First-principles data

We ran HISS+SOC on a neutral tellurium monovacancy (next to 3 Ge) in hexagonal Ge₂Bi₂Te₅ (36-atom cell) and found that its theoretical HOMO-LUMO gap is 0.133 eV.
When the monoclinic Y₅S₆ (010) surface in C2/m, No. 12 (17.3 Å film) is calculated with r²SCAN, the theoretical electronic band gap is 0.0 eV.
When the monoclinic InAlTe₃ (010) surface in P2₁/c, No. 14 (4.1 Å film) is calculated with r²SCAN, the electron affinity is 3.6 eV.
We ran GGA-PBEsol on the orthorhombic BaMg₂S₃ (010) surface in Immm, No. 71 (5.2 Å film) and found that its surface energy per unit area is 0.4 J/m².
We ran HSE on a platinum atom occupying a copper lattice site (next to 3 Ga and 6 La) in trigonal LaCuGa in P31m, No. 157 (1 in 18) and found that its energy of substitution is -2.3 eV.
We ran PET-MAD-S 1.6 (machine-learned potential) on a (100)-oriented surface of monoclinic CrP₂ (chromium diphosphide) in C2/m, No. 12 (3.5 Å film) and found that its surface energy per unit area is 1.4 J/m².
When trigonal Mg₃Y₃Cu₂Zn in P31m, No. 157 is calculated with r²SCAN, the average DOS within approximately ±0.4 eV of the Fermi level is 0.729 states/eV per atom.
When Ge substituting for Al (8-fold site) in MnIr2Al3 in P4/mmm (1 in 12) is calculated with r²SCAN, the average DOS within approximately ±0.4 eV of the Fermi level is 0.270 states/eV per atom, the spin polarization near E_F is -24.15 %, the total spin moment m_s of the cell is 10.99 μ_B and the highest spin magnetic moment among all atomic sites is 3.035 μ_B.
We ran SevenNet-0 (machine-learned potential) on ilmenite-type lithium metaniobate and found that its cell volume per atom is 12 Å³ per atom. Measurements on it find a volume of 11.26 Å³/atom (diffraction).
When the tetragonal In₁₀Sn₄Bi (100) surface in I4/m, No. 87 (11.2 Å film) is calculated with optB88-vdW, the work function φ is 4.1 eV.
When orthorhombic HfCoSi in Pnma, No. 62 is calculated with r2SCAN+rVV10, the average DOS within approximately ±0.4 eV of the Fermi level is 0.636 states/eV per atom.
When an arsenic atom occupying a tellurium lattice site (site 1 of 4) in hexagonal InAl₃Te₄ in P6₃mc, No. 186 (1 in 24) is calculated with DFT-LDA (remark: doubtful: the moment doesn't fit the electron count, so bands are partly filled on this k-mesh), the theoretical largest E_g near the Fermi energy is 0.373 eV and the theoretical HOMO-LUMO gap is 0.000 eV.
We ran MACE-MPA-0 (machine-learned potential) on the hexagonal YbZnSn (101̄0) surface in P6₃mc, No. 186 (4.0 Å film) and found that its surface energy per unit area is 1.0 J/m².
We ran GGA-PBEsol on the monoclinic Ba₆O₅F (010) surface in C2/m, No. 12 (11.6 Å film) and found that its work function φ is 2.4 eV.
When monoclinic Mg₂Sn₂GeO₈ in C2, No. 5 is calculated with HSE, the electron band mass is 0.32 mₑ.
When the tetragonal YTi₂Ir₂ (100) surface in I4/mmm, No. 139 (4.2 Å film) is calculated with SevenNet-l3i5 (machine-learned potential), the surface energy per unit area is 1.3 J/m².
When orthorhombic LaYAu₂Ge₂ in Imm2, No. 44 is calculated with r²SCAN (remark: doubtful: the cell and its end members may not have kept one structure), the energy of mixing ΔE_mix (reference states: LaAuGe and YAuGe, both in space group P63/mmc) is 15.14 meV/atom.
We ran r²SCAN on monoclinic TiMo₃ in P2₁/m, No. 11 and found that its minimum interatomic distance is 2.670 Å.
When the hexagonal CaBi (101̄0) surface in P6₃/mmc, No. 194 (8.4 Å film) is calculated with GGA-PBEsol (remark: doubtful), the average DOS within approximately ±0.2 eV of the Fermi level is 0.319 states/eV per atom.
We ran PET-OMat-S (machine-learned potential) on Ti2Mn3Si in P63/mmc and found that its compression modulus is 188 GPa.
We ran HSE on a (110)-oriented film of Hf₃SiN (about 10 Å thick (on the ordered crystal's own axes)) and found that its work function φ is 3.6 eV.
When the (101) surface of Fe2PtPdNi2 in P4/mmm (7.7 Å film) is calculated with r²SCAN, the net magnetic moment μ is 1.4 μ_B/atom.
We ran PET-OMat-S (machine-learned potential) on an antimony atom occupying a germanium lattice site (4-fold site) in tetragonal BaIrGe₃ in I4mm, No. 107 (1 in 15) and found that its energy of substitution is 0.0 eV.
When ceria (ceric oxide) in Fm3̄m, No. 225 is calculated with HSE, the theoretical largest E_g near the Fermi energy is 3.619 eV and the theoretical HOMO-LUMO gap is 3.619 eV. As measured, CeO2 (Fm-3m) has a band gap of 3.2 eV (approximate value).
We ran r²SCAN on orthorhombic SrAu₂SnS₄ in I222, No. 23 and found that its cell length a is 6.520 Å, its cell parameter along the b axis is 7.677 Å and its calculated density is 5.853 g/cm³.
We ran MACE-MPA-0+D3(BJ) (machine-learned potential) on orthorhombic BiNO₄ in Aem2, No. 39 and found that its cell volume per atom is 13 Å³ per atom.
When a two-dimensional (2D) nanosheet of TeAsCl is calculated with HISS (remark: doubtful), the ionisation energy is 7.8 eV.
We ran TASK on monoclinic In₂Al₄AsPSb₄ in Cm, No. 8 and found that its theoretical electronic band gap is 1.0 eV.
When a neutral niobium monovacancy in rhombohedral Ti₃Nb₂Al₂ in R3̄m, No. 166 (28-atom cell) is calculated with r²SCAN, the average DOS within approximately ±0.4 eV of the Fermi level is 0.951 states/eV per atom.
When orthorhombic ZnIn₂Se₂S₂ in Cmm2, No. 35 is calculated with GGA-PBEsol, the calculated density is 4.913 g/cm³, the avg. NN distance r_NN is 2.415 Å, the cell length a is 7.878 Å, the cell parameter along the b axis is 8.104 Å, the unit-cell edge length c is 5.475 Å and the mean separation ⟨d⟩ between selenium and its 3 closest neighbors is 2.549 Å.
We ran r²SCAN on a fluorine atom occupying an oxygen lattice site (site 2 of 5) in triclinic K₂N₂O₅ in P1, No. 1 (1 in 20) and found that its energy of substitution is -0.7 eV.
When trigonal HfTiGe in P31m, No. 157 is calculated with r²SCAN, the average DOS within approximately ±0.4 eV of the Fermi level is 0.570 states/eV per atom.